When tetragonal SrBaTi$_2$O$_6$ (space group P4/mmm) is calculated with rigid-ion Morse (force field), the atomic volume is 12.4 Å3/atom.
We ran PET-MAD-S 1.6 (machine-learned potential) on NaCl-type hafnium carbide (-2% uniaxial strain along [001]) and found that its atomic volume is 12.3 Å3/atom.
When orthorhombic Ag$_2$CdFeF$_7$ (space group Imma) is calculated with PBE+U, the largest local magnetic moment (spin contribution) is 4.420 μB.
When trigonal TiPb$_2$S$_6$ (space group P$\bar{3}$m1) (+1.5% biaxial strain in the (0001) plane) is calculated with PBE+D3(BJ), the strain energy is 3.568 meV per atom and the average in-plane stress (σ$_{xx}$ + σ$_{yy}$)/2 (tensile > 0) is 1.704 GPa.
When orthorhombic MgZnO$_2$ (space group Pmc2$_1$) is calculated with GGA-PBE, the ΔE relative to the P3m1 configuration is -2.267 meV per atom.
When rhombohedral Zr$_6$NbN$_7$ (space group R$\bar{3}$m) is calculated with GGA-PBEsol, the a is 3.202 angstrom, the cell length c is 54.78 angstrom, the crystallographic density D$_x$ is 7.559 g/cm3, the nearest-neighbor distance averaged over all atoms is 2.257 angstrom, the shortest Nb–neighbor distance in the first coordination shell is 2.223 angstrom and the distance from niobium to the furthest atom in its first coordination sphere is 2.223 angstrom.
We ran PET-OMAD-S (machine-learned potential) on trigonal ZrSiC$_2$ (space group P3m1) and found that its polycrystalline shear modulus in the Voigt-Reuss-Hill approximation is 52.73 GPa, its Young's modulus (Voigt–Reuss–Hill average) is 142.7 GPa, its elastic stiffness c11 is 279.8 GPa, its elastic stiffness c12 is 91.38 GPa, its elastic stiffness c13 is 96.92 GPa and its elastic stiffness c33 is 332.4 GPa.
When trigonal ZrReS$_3$Te (space group P3m1) is calculated with LDA (remark: doubtful: it includes the strain energy of another functional's geometry), the enthalpy of formation is -0.73 eV atom⁻¹.
We ran HSE06@PBE on monoclinic Li$_6$Hf$_2$O$_7$ (space group C2/c) (+3% biaxial strain in the (001) plane, other dimensions held) and found that its calculated min. direct gap is 5.824 eV.
We ran r²SCAN+rVV10 on tetragonal MnFeAl$_2$Sn$_2$ (space group P$\bar{4}$m2) (-3.6% biaxial strain in the (001) plane, other dimensions held) and found that its mean density of states in a window of roughly ±0.2 eV centred on E$_F$ is 0.333 states/eV per atom, its DOS spin polarization near E$_F$ is 33.86 % and its largest local magnetic moment (spin contribution) is 2.584 μB.
We ran GGA-PBEsol on rhombohedral ScBi$_2$GaO$_6$ (space group R$\bar{3}$) (-3% biaxial strain in the (0001) plane) and found that its atomic volume is 12.1 Å3/atom.
When monoclinic ScIn$_4$GaN$_6$ (space group C2/m) (-2.4% biaxial strain in the (001) plane) is calculated with GGA-PBEsol, the atomic volume is 11.6 Å3/atom.
When cubic Ca$_3$PBi (space group Pm$\bar{3}$m) is calculated with GGA-PBEsol, the crystallographic density D$_x$ is 3.881 g/cm3, the nearest-neighbor distance averaged over all atoms is 2.903 angstrom, the a is 5.362 angstrom and the average P-site bond length (6 nearest neighbors) is 2.681 angstrom.
When hexagonal Ru$_5$Pt$_3$ (space group P$\bar{6}$m2) (-2% biaxial strain in the (0001) plane) is calculated with vdW-DF-C09, the calculated energy gap is 0.00 eV.
We ran LDA on PbSi7C4Ge4 (space group P3m1) and found that its mean density of states in a window of roughly ±0.4 eV centred on E$_F$ is 0.258 states/eV per atom.
When perovskite gadolinium scandate (+3% uniaxial strain along [100], other dimensions held) is calculated with GGA-PBE, the hole effective mass m$_h$* harmonically averaged over directions is 1.008 m_0, the largest local magnetic moment (spin contribution) is 6.778 μB, the strain energy is 9.910 meV per atom and the σ (uniaxial, tension positive) is 8.504 GPa.
When B1 indium monoselenide is calculated with rVV10, the atomic volume is 26.4 Å3/atom.
We ran GGA-PBE on rhombohedral magnesium silicon nitride (space group R$\bar{3}$m) and found that its atomic volume is 8.7 Å3/atom.
When an isolated sheet of VSSe (on the lattice of MoSSe) is calculated with GGA-PBE (remark: doubtful), the EA is 5.76 eV.
We ran MACE-MPA-0 (machine-learned potential) on cubic CsRbZrI$_6$ (space group F$\bar{4}$3m) and found that its enthalpy of formation is -1.41 eV atom⁻¹.
When tetragonal MnFe$_2$Co$_9$ (space group P4/mmm) is calculated with LDA (VWN), the mean density of states in a window of roughly ±0.4 eV centred on E$_F$ is 1.514 states/eV per atom, the DOS spin polarization near E$_F$ is -16.43 % and the largest local magnetic moment (spin contribution) is 2.512 μB.
When trigonal TaWNbP$_3$ (space group P3m1) is calculated with LDA, the enthalpy of formation is -0.89 eV atom⁻¹.
When dreyerite (bismuth vanadate) (at 12 GPa) is calculated with GGA-PBEsol, the atomic volume is 13.1 Å3/atom. When BiVO4 (I41/amd) at ambient pressure is measured, the volume is 14.63 Å³/atom (diffraction).
We ran PBE+U on orthorhombic RbIn$_2$CrF$_{10}$ (space group Pmma) and found that its largest local magnetic moment (spin contribution) is 2.920 μB.